First-principles data

Crystal & Space group & System & Method & Remark & Atomic volume [A^3/atom] & experiment \\
\hline
CdSe & #152 & - & HSE06 & doubtful & 25.7 & CdSe (P63mc): volume 28.05 Å³/atom (diffraction) \\
Nb$_{6}$RhPt & #200 & - & LDA & - & 16.4 & - \\
Ti$_{4}$Ta$_{4}$SiGe$_{3}$ & #38 & -1.2% (100) biaxial strain & r2SCAN & - & 16.6 & - \\
Al$_{4}$CS$_{4}$ & #36 & - & PBEsol & - & 19.6 & - \\
rock salt BaO & #225 & +2.4% (001) biaxial strain & PBEsol & - & 21.3 & - \\
CV$_{2}$ & #164 & -2.4% [11-20] uniaxial strain & HSE06 & - & 10.4 & unstrained CV2 (Pbcn): volume 10.99 Å³/atom (diffraction) \\
Rb4HCl2Br & P2/m & - & r2SCAN+D4 & - & 35.9 & - \\
AgBaOH & #129 & - & SevenNet-l3i5 (machine-learned potential) & doubtful: it relaxed to a cell whose proportions differ from the given one's by over 8% & 17.2 & - \\
tetragonal scheelite BiVO4 & I41/a & - & MS1 & - & 12.9 & BiVO4 (Pbcn): volume 13.51 Å³/atom (diffraction) \\
AgCu$_{5}$ & #123 & under an applied pressure of 5 GPa & EAM (force field) & - & 12.4 & - \\
NiWO$_{4}$ & #13 & - & SevenNet-l3i5 (machine-learned potential) & not the ground state & 11.2 & volume 10.65 Å³/atom (diffraction) \\
A15 V$_{3}$Ir & - & -1.5% [001] uniaxial strain & SevenNet-0 (machine-learned potential) & - & 13.7 & unstrained V3Ir (Pm-3n): volume 13.70 Å³/atom (diffraction) \\
Zr$_{2}$Co$_{2}$Ni & #71 & - & EAM (force field) & - & 15.1 & - \\
ZnCdBr4 & P2221 & - & r2SCAN & - & 32.8 & - \\
YGa$_{2}$AlN$_{4}$ & #6 & - & SevenNet-l3i5 (machine-learned potential) & - & 13.0 & - \\
Ti$_{2}$MoGa & #225 & - & PBEsol & - & 15.2 & - \\